{"compound": "CaAl2O4", "space_group": "P2_1/m", "method": "PET-OMat-S (machine-learned potential)", "volume per atom [Å3/atom]": 10.7, "measured": "CaAl2O4 (P21/c): volume 12.73 Å³/atom (diffraction)"}
{"compound": "Nb4Ir5Zn", "space_group": "P4/mmm", "method": "GGA-PBEsol", "min. optical phonon freq. at Γ (imag. as negative) [cm-1]": 51.92}
{"compound": "Zr2Pd9Al", "space_group": "P4/mmm", "system": "substitutional Hf impurity at the Zr site (HfZr), 1 out of 4", "method": "r²SCAN+SOC", "density of states N(E) averaged over approximately EF ± 0.4 eV [states/eV per atom]": 0.309}
{"compound": "Cs2CdGeS3O", "space_group": "P1", "method": "SCAN+rVV10", "remark": "doubtful: it includes the strain energy of another functional's geometry", "E_form [eV atom⁻¹]": -1.22}